{"formula": "YAu4Ga", "sg": "Cmmm", "xc": "PET-OMat-S (machine-learned potential)", "lowest optical phonon frequency at Γ (imaginary shown as negative) [cm-1]": -38.63}
{"formula": "W2NiC2", "sg": "P4/mbm", "xc": "PBE", "largest on-site spin moment [μ_B]": 0.000}
{"formula": "C4H5NO3", "sg": "P2_12_12_1", "case": "at 2 GPa", "xc": "r2SCAN+rVV10", "calculated bandgap energy [eV]": 4.5}
{"formula": "LaPt2Ga", "sg": "P6_3/mmc", "xc": "SevenNet-0 (machine-learned potential)", "G_Hill [GPa]": 24.61, "Hill Young's modulus EH [GPa]": 67.80, "elastic constant C11 [GPa]": 156.2, "elastic constant C12 [GPa]": 107.2, "elastic constant C13 [GPa]": 74.25, "elastic constant C33 [GPa]": 85.82}
{"formula": "Bi2Te3-type indium sesquitelluride", "sg": "R-3m", "expt.": "In2Te3 (F-43m): volume = 35.18 Å³/atom (diffraction)", "xc": "r2SCAN+D3(BJ)", "atomic volume [Å³/atom]": 31}
{"formula": "NaCa2Ga4", "sg": "Immm", "case": "-0.75% biaxial strain in the (100) plane", "xc": "r2SCAN", "remark": "doubtful", "E_strain [meV atom⁻¹]": 0.833}
{"formula": "Li2NiO2", "sg": "P-3m1", "case": "spins parallel", "xc": "r2SCAN50", "net spin moment [Bohr magnetons per atom]": 0.4}
{"formula": "KBe4As3", "sg": "P4/mmm", "xc": "r2SCAN+SOC", "harmonic average of the effective mass of holes over crystal directions [m_0]": 0.270}
{"formula": "InAlPSb", "sg": "P3m1", "xc": "PBEsol+D3(BJ)", "atomic volume [Å³/atom]": 26}
{"formula": "Au3TeSe3Br", "sg": "R3m", "xc": "r2SCAN", "atomic volume [Å³/atom]": 28}
{"formula": "Hf2V2C3", "sg": "C2/m", "xc": "r2SCAN", "atomic volume [Å³/atom]": 12}
{"formula": "Ir3RuCu2", "sg": "P4mm", "case": "on the lattice of Ir3NiCu2", "xc": "BLYP", "calculated bandgap energy [eV]": 0.0}
{"formula": "AuPS2", "sg": "Pm", "xc": "r2SCAN+rVV10", "remark": "doubtful: it includes the strain energy of another functional's geometry", "ΔHf [eV/atom]": -0.2}
{"formula": "WPd7", "sg": "Fm-3m", "xc": "EAM (force field)", "bulk elastic modulus [GPa]": 167}
{"formula": "CrRuFe2", "sg": "P4/mmm", "case": "+2.4% uniaxial strain along [110]", "xc": "PBEsol+DMFT", "largest screened d-shell local moment in the paramagnetic phase [μ_B]": 0.708, "max. d-shell μ_inst [μ_B]": 2.081, "quasiparticle mass renormalisation": 1.783}
{"formula": "NbSi2", "sg": "Cmcm", "expt.": "NbSi2 (P6222): shear modulus = 153.2 GPa (single crystal, resonant ultrasound spectroscopy), Young's modulus = 362 GPa; NbSi2 (P6422): Poisson's ratio = 0.18 (single crystal, isotropic average of resonant ultrasound elastic constants)", "xc": "r2SCAN", "density of states within about 0.2 eV of the Fermi energy [states/eV per atom]": 0.379, "G_Hill [GPa]": 90.94, "Hill Young's modulus EH [GPa]": 229.6, "Poisson's ratio νH in the Hill approximation": 0.263, "longitudinal sound speed in the polycrystalline material [km s⁻¹]": 7.169, "S-wave velocity of the polycrystalline material [km s⁻¹]": 4.068}
{"formula": "Cu2ZnSnS4", "sg": "P-42c", "expt.": "Cu2ZnSnS4 (I-4): formation enthalpy = -467.6 kJ/mol", "xc": "PBEsol", "ΔHf [eV/atom]": -0.5}
{"formula": "Sr2BiSbO4BrCl", "sg": "Pm", "case": "at 8 GPa", "xc": "PBEsol", "harmonic average of the effective mass of holes over crystal directions [m_0]": 1.104}
{"formula": "BaTlO3", "sg": "Pm-3m", "xc": "LDA", "density of states within about 0.2 eV of the Fermi energy [states/eV per atom]": 0.493}
{"formula": "NaTe3", "sg": "C2/m", "expt.": "NaTe3 (P-3c1): formation enthalpy = -210.6 kJ/mol", "xc": "AM05", "remark": "doubtful: it includes the strain energy of another functional's geometry", "ΔHf [eV/atom]": -0.3}
{"formula": "ScGeBiTe4", "case": "sheet, +0.75% biaxial strain in its plane", "xc": "PBEsol", "harmonic average of the effective mass of holes over crystal directions [m_0]": 0.435, "E_strain [meV atom⁻¹]": 0.677, "mean in-plane 2D stress (positive = tensile) [N/m]": 0.768}
{"formula": "α-elemental nitrogen", "sg": "Pa-3", "case": "at 2 GPa", "xc": "rev-vdW-DF2", "remark": "doubtful: two programs disagree under rev-vdW-DF2", "harmonic average of the effective mass of holes over crystal directions [m_0]": 6.381}
{"formula": "RbK2Cu3P2", "sg": "R-3m", "xc": "r2SCAN", "atomic volume [Å³/atom]": 24}
{"formula": "Ti3Ga4", "sg": "Immm", "xc": "PET-OMAD-S (machine-learned potential)", "atomic volume [Å³/atom]": 15}
{"formula": "PdAu5Ni4", "sg": "Cmmm", "xc": "r2SCAN+rVV10", "atomic volume [Å³/atom]": 14}
{"formula": "GeCoSi", "sg": "Pnma", "xc": "TASK", "calculated bandgap energy [eV]": 0.0}
{"formula": "MgHg3S4", "sg": "R3m", "xc": "LDA", "remark": "doubtful: the gap is so narrow that the bands may be crossed or inverted", "calculated bandgap energy [eV]": 0.1}
{"formula": "Au7Al", "sg": "I4/mmm", "xc": "PET-OMAD-S (machine-learned potential)", "remark": "without LO-TO splitting", "highest-frequency Γ mode without LO–TO splitting [cm-1]": 193}
{"formula": "MgReS4", "sg": "Cmmm", "xc": "r2SCAN", "atomic volume [Å³/atom]": 20}
{"formula": "MgZnO2", "sg": "C2/m", "case": "-3% biaxial strain in the (001) plane", "xc": "PBEsol", "remark": "doubtful", "harmonic average of the effective mass of holes over crystal directions [m_0]": 1.061}
{"formula": "Sr2Ti2As2OF2", "sg": "I4/mmm", "xc": "r2SCAN", "atomic volume [Å³/atom]": 18}
{"formula": "CrMn2Cu", "sg": "Fm-3m", "xc": "r2SCAN", "atomic volume [Å³/atom]": 13}